{"formula": "cubic CsCuTeS3 (201) surface", "sg": "P213", "xc": "r2SCAN+rVV10", "surface energy [J m-2]": 0.3}
{"formula": "monoclinic RbCuGaAlS4", "sg": "C2/c", "xc": "HSE06", "calculated minimum direct band gap [eV]": 2.93}
{"formula": "hexagonal TaW4C5", "sg": "P63/mmc", "xc": "r²SCAN", "cell volume per atom [Å3/atom]": 11}
{"formula": "Bi24Cu7MnO48", "sg": "C2", "xc": "r2SCAN+U", "bulk modulus B_0 [GPa]": 41}
{"formula": "tetragonal Mg2CdP2", "sg": "I-42d", "xc": "r²SCAN", "magnetic moment per atom [μB per atom]": 0.0}
{"formula": "rhombohedral Gd6MoO12", "sg": "R-3", "xc": "r²SCAN", "theoretical density [g/cm³]": 7.65, "formation energy with respect to competing phases [meV atom⁻¹]": 0, "E_coh [eV/atom]": 6.81}
{"formula": "Sr2GaAl", "sg": "P63/mmc", "xc": "r2SCAN+rVV10", "theoretical density [g/cm³]": 3.22, "E_coh [eV/atom]": 3.04}
{"formula": "rhombohedral Ti6CuHgC3Bi", "sg": "R3m", "xc": "r²SCAN", "cell volume per atom [Å3/atom]": 14}
{"formula": "monoclinic CuMg23Cd7InO32", "sg": "Cm", "xc": "r2SCANh", "theoretical density [g/cm³]": 4.13}
{"formula": "monoclinic LaLuSiO5", "sg": "P21/c", "xc": "r2SCAN+U, at the excited state's structure", "E_CBM − E(Ce³⁺ 5d) [eV]": 0.61}
{"formula": "τ7-Fe2Al3Si3", "xc": "r²SCAN", "cell volume per atom [Å3/atom]": 13, "experiment": "volume = 13.52 Å³/atom (294 K, diffraction)"}
{"formula": "monoclinic KGaTe2", "sg": "C2/c", "xc": "r2SCAN+rVV10", "calculated band gap [eV]": 1.6}